Simulation summary

1. Ba2ZrPbO6 (P4/mmm): DFT-PBE unit cell dimension a 6.041 Å, unit cell dimension c 4.292 Å, calculated density 7.093 g/cm3, nearest-neighbor distance averaged over all atoms 2.292 Å
2. Ti$_4$VCN$_4$ (R3m, no. 160), +0.75% (0001) biaxial strain: DFT-PBE unit cell dimension a 3.022 Å, unit cell dimension c 36.49 Å, calculated density 5.357 g/cm3, nearest-neighbor distance averaged over all atoms 2.118 Å, shortest bond length from N to its first coordination sphere 2.095 Å, maximum distance from N to its first-shell neighbors 2.155 Å
3. Mn$_2$AlSb (P2$_1$, no. 4), ε_[001] = +1%, uniaxial: DFT-PBE unit cell dimension a 4.924 Å, unit-cell parameter b 4.981 Å, unit cell dimension c 4.993 Å, calculated density 7.015 g/cm3, nearest-neighbor distance averaged over all atoms 2.541 Å, shortest bond length from Al to its first coordination sphere 2.522 Å
4. hexagonal tungsten mononitride (P$\bar{6}$m2, no. 187), -2.25% (0001) biaxial strain: DFT-PBEsol unit cell dimension a 2.783 Å, unit cell dimension c 2.929 Å, calculated density 16.72 g/cm3, nearest-neighbor distance averaged over all atoms 2.174 Å, shortest bond length from W to its first coordination sphere 2.174 Å, maximum distance from W to its first-shell neighbors 2.174 Å [measured: unstrained WN (delta, hexagonal, P-6m2): a = 2.893, c = 2.826 Å; unstrained WN (hexagonal, P-6m2): density 15940 kg/m³]
5. InAgO (P$\bar{4}$2m, no. 111): DFT-PBEsol unit cell dimension a 5.163 Å, unit cell dimension c 8.858 Å, calculated density 6.716 g/cm3, nearest-neighbor distance averaged over all atoms 2.124 Å
6. MoReSSe$_3$ (P3m1, no. 156): PBE+D3(BJ) unit cell dimension a 3.245 Å, unit cell dimension c 12.45 Å, calculated density 8.063 g/cm3, nearest-neighbor distance averaged over all atoms 2.479 Å, shortest bond length from Re to its first coordination sphere 2.373 Å, maximum distance from Re to its first-shell neighbors 2.557 Å
7. rock-salt RbI (Fm-3m), at 1.5 GPa: DFT (r2SCAN) unit cell dimension a 7.151 Å, calculated density 3.857 g/cm3, nearest-neighbor distance averaged over all atoms 3.576 Å, shortest bond length from Rb to its first coordination sphere 3.576 Å, maximum distance from Rb to its first-shell neighbors 3.576 Å, volume change -9.904 % [measured: RbI (Fm-3m) at ambient pressure: a = 7.34 Å (298 K); RbI (cubic, Fm-3m) at ambient pressure: density 3.551 g/cm³ (single crystal, 300 K)]
8. PbSiCSn (Pmm2), +2% uniaxial strain along [010]: rev-vdW-DF2 unit cell dimension a 3.131 Å, unit-cell parameter b 3.480 Å, unit cell dimension c 8.435 Å, calculated density 6.612 g/cm3, nearest-neighbor distance averaged over all atoms 2.220 Å, shortest bond length from Si to its first coordination sphere 1.837 Å
9. GeSi3O8 (C2), +2% biaxial strain in the (100) plane: DFT (LDA) unit cell dimension a 6.947 Å, unit-cell parameter b 7.077 Å, unit cell dimension c 6.959 Å, calculated density 2.765 g/cm3, nearest-neighbor distance averaged over all atoms 1.623 Å, shortest bond length from Si to its first coordination sphere 1.609 Å
10. Pb2AlNbO6 (P4/mmm), +1.5% biaxial strain in the (001) plane: DFT (LDA) unit cell dimension a 3.974 Å, unit cell dimension c 7.650 Å, calculated density 8.665 g/cm3, nearest-neighbor distance averaged over all atoms 2.071 Å, shortest bond length from Al to its first coordination sphere 1.874 Å, maximum distance from Al to its first-shell neighbors 1.987 Å
11. AgAuCuSn (P3m1, no. 156), -3% (0001) biaxial strain: DFT (r2SCAN) unit cell dimension a 4.095 Å, unit cell dimension c 5.303 Å, calculated density 10.50 g/cm3, nearest-neighbor distance averaged over all atoms 2.615 Å, shortest bond length from Ag to its first coordination sphere 2.609 Å, maximum distance from Ag to its first-shell neighbors 2.808 Å
12. Sn$_3$Ge$_4$Se$_4$Te$_3$ (R3m, no. 160): DFT-PBEsol unit cell dimension a 4.143 Å, unit cell dimension c 72.27 Å, calculated density 6.240 g/cm3, nearest-neighbor distance averaged over all atoms 2.846 Å, shortest bond length from Ge to its first coordination sphere 2.734 Å, maximum distance from Ge to its first-shell neighbors 3.045 Å
13. ordered ZnS$_{0.5}$Se$_{0.5}$ (P3m1, no. 156), +2% (0001) biaxial strain: DFT-PBEsol unit cell dimension a 3.956 Å, unit cell dimension c 25.12 Å, calculated density 4.716 g/cm3, nearest-neighbor distance averaged over all atoms 2.372 Å, shortest bond length from S to its first coordination sphere 2.320 Å, maximum distance from S to its first-shell neighbors 2.386 Å
14. InGaPAs (R3m, no. 160): DFT-PBE unit cell dimension a 4.135 Å, unit cell dimension c 40.70 Å, calculated density 4.801 g/cm3, nearest-neighbor distance averaged over all atoms 2.479 Å
15. SrPd$_2$As$_2$ (I4/mmm, no. 139): DFT-PBEsol unit cell dimension a 4.360 Å, unit cell dimension c 10.22 Å, calculated density 7.693 g/cm3, nearest-neighbor distance averaged over all atoms 2.690 Å [measured: a = 4.383, c = 10.179 Å]
16. Pb$_3$Zr$_2$TiO$_9$ (Cm, no. 8): DFT-PBE unit cell dimension a 10.27 Å, unit-cell parameter b 5.826 Å, unit cell dimension c 7.171 Å, calculated density 7.714 g/cm3, nearest-neighbor distance averaged over all atoms 2.077 Å, angle β between the conventional lattice vectors a and c 90.78 deg